DFT results

crystal, symmetry, system, theory, remark, result, expt.
GeSe, -, "sheet, under +0.75% of biaxial strain in its plane", GGA-PBE, -, ionization potential (IP) 5.03 eV, -
zinc-blende ZnSe(110), "F-43m, No. 216", 6.0 Å thick film, GGA-PBEsol, -, electron affinity 3.75 eV, "electron affinity = 4.12 eV ((110) face, photoemission ionisation energy minus band gap)"
NbMoS2Se2, "P-6m2, No. 187", "neutral Nb vacancy, 24-atom cell, chemical potentials of the pure elements", optB88-vdW, doubtful: it includes the strain energy of another functional's geometry, E_f 5.38 eV, -
wolframite-type scandium orthotantalate(001), -, 7.7 Å thick film, GGA-PBEsol, doubtful: it includes the strain energy of another functional's geometry, specific surface energy 1.60 J/m2, -
CoRuAl2(110), "P4/mmm, No. 123", 4.1 Å thick film, GGA-PBEsol, -, average nearest-neighbor distance ⟨d_NN⟩ 2.427 Å; z_max − z_min of the slab's atomic positions 2.216 Å; minimum atomic pair distance r_min 2.396 Å, -
In2Al2P2SbAs, "Pm, No. 6", -, GGA-PBEsol, -, mean bond length at the Sb site for 4-fold coordination 2.659 Å, -
wurtzite AlN, P63mc, "(10-10) surface, 10.8 Å film", HSE06+D3(BJ), -, calculated min. direct gap 3.948 eV, "bulk AlN (2H, P63mc): band gap = 6.2 eV (direct)"
CdSnF6, "R-3, No. 148", "Sb dopant on a Sn site, 1 of 4 replaced", PBEsol+D3, doubtful: it includes the strain energy of another functional's geometry, ΔE_sub 2.08 eV, -